DFT results

Task: estimate the rev-vdW-DF2 result for AlBN2 in P-62m (at 2 GPa).
Answer: change in cell volume -5.001 %

Q: What does DFT (LDA) give for SrPbP in P-6m2?
A: The mean density of states in a window of roughly ±0.2 eV centred on E<sub>F</sub> is 0.337 states/eV per atom and the average v<sub>F</sub> is 6.516 10⁵ m/s.

Q: What does DFT-PBE give for ordered Al<sub>0.5</sub>Ga<sub>0.5</sub>P in P-4m2?
A: The lattice constant a is 3.897 Å, the length of lattice vector c is 5.502 Å, the density ρ is 3.153 g/cm3, the mean nearest-neighbour (NN) spacing is 2.383 Å, the shortest Al–neighbor distance in the first coordination shell is 2.381 Å and the largest Al–ligand distance in the first coordination shell is 2.381 Å.

Q: What does mBJ give for Ga5 N6 Sc1 in R3?
A: The calculated smallest valence-to-conduction band gap at the same k-point is 3.394 eV.

Task: estimate the PET-MAD-S 1.6 (machine-learned potential) result for B3 N1 P2 in P3m1.
Answer: E<sub>form</sub> -0.32 eV/atom

Q: What does DFT-r2SCAN give for Pb2Sn2TeSSe2 in P4/mmm (-0.75% biaxial strain in the (100) plane)?
A: The calculated energy band gap is 0.00 eV.

Q: What does DFT-PBEsol give for distrontium rhodate (Sr<sub>2</sub>RhO<sub>4</sub>) in I4/mmm?
A: The total magnetic moment per atom is 0.14 μB per atom.

Task: estimate the DFT-PBE result for Au1 Cu5 Sn6 in C2/m.
Answer: shortest Cu–neighbor distance in the first coordination shell 2.527 Å and largest Cu–ligand distance in the first coordination shell 2.819 Å

Q: What does PET-OMAD-S (machine-learned potential) give for hcp Rh in P63/mmc?
A: The lowest zone-center optical phonon frequency (negative if imaginary) is 158.5 cm-1.

Q: What does DFT-PBEsol give for LaSbSc2O6 in R32?
A: The electron band mass is 0.45 m_0.

Q: What does DFT-PBE give for Ag3 Cu3 Sn2 in Pmm2 (strained +3% in shear between [010] and [001])?
A: The mean nearest-neighbour (NN) spacing is 2.788 Å, the shortest Sn–neighbor distance in the first coordination shell is 2.807 Å and the largest Sn–ligand distance in the first coordination shell is 3.093 Å.

Q: What does PET-MAD-S 1.6 (machine-learned potential) give for Ir3 Pa1 in Pm-3m (-2.4% isotropic strain within the (001) plane) (remark: without LO-TO splitting)?
A: The top zone-centre optical mode is 178 cm-1.

Task: estimate the DFT-r2SCAN result for Ag3 Ir3 Sb2 in P4mm (remark: doubtful: it includes the strain energy of another functional's geometry).
Answer: E<sub>form</sub> 0.21 eV/atom

Task: estimate the Stillinger-Weber (force field) result for Cd3 S1 Se2 in I-4m2.
Answer: average volume per atom 26.7 Å3/atom

Task: estimate the MACE-MPA-0+D3(BJ) (machine-learned potential) result for Ba2 O9 Sr1 Ti3 in Cmmm (-1.5% uniaxial strain parallel to [001]).
Answer: average volume per atom 12.5 Å3/atom

Task: estimate the DFT-PBEsol result for titanium dioxide (TiO<sub>2</sub>) in P3<sub>2</sub>21 (-0.8% uniaxial strain parallel to [1-100]).
Answer: elastic strain energy 0.234 meV atom⁻¹ and σ<sub>uniaxial</sub> (tensile > 0) -0.396 GPa

Q: What does DFT-PBE give for cubic perovskite cesium cadmium fluoride (+2.4% uniaxial strain parallel to [001]) (remark: doubtful)?
A: The directionally averaged hole effective mass (harmonic mean) is 1.104 m_0.

Q: What does DFT-PBEsol give for vanadium dioxide (VO<sub>2</sub>) in P4<sub>2</sub>/mnm (at the lattice parameters of SnO<sub>2</sub>)?
A: The mean density of states in a window of roughly ±0.2 eV centred on E<sub>F</sub> is 1.064 states/eV per atom, the spin polarization near the Fermi level is 100 % and the maximum local spin moment is 0.992 Bohr magnetons.

Q: What does rev-vdW-DF2 give for F6 K2 Tl1 W1 in Fm-3m?
A: The average volume per atom is 20.5 Å3/atom.

Q: What does DFT-PBE give for Cd2 Mg1 Se3 in I-4m2?
A: The calculated energy band gap is 1.09 eV.

Task: estimate the DFT-PBEsol result for orthorhombic potassium niobate (-0.75% isotropic strain within the (100) plane).
Answer: average volume per atom 12.7 Å3/atom
In the lab, unstrained KNbO3 (Amm2) shows a volume of 12.94 Å³/atom (diffraction).

Q: What does PBE+D3(BJ) give for Ta3Nb3Br16 in Cm (+1% biaxial strain in the (001) plane, other dimensions held)?
A: The elastic strain energy is 1.800 meV atom⁻¹ and the average in-plane stress (tensile positive) is 1.240 GPa.

Q: What does SevenNet-l3i5 (machine-learned potential) give for ZnCdW2O8 in P2 (-1.6% uniaxial strain along [100])?
A: The average volume per atom is 12.4 Å3/atom.

Q: What does PET-MAD-S 1.6+D3(BJ) (machine-learned potential) give for Bi1 Sb1 Se1 Te2 in C2/m (-1.5% isotropic strain within the (100) plane)?
A: The elastic strain energy is 2.645 meV atom⁻¹ and the average in-plane stress (tensile positive) is -0.925 GPa.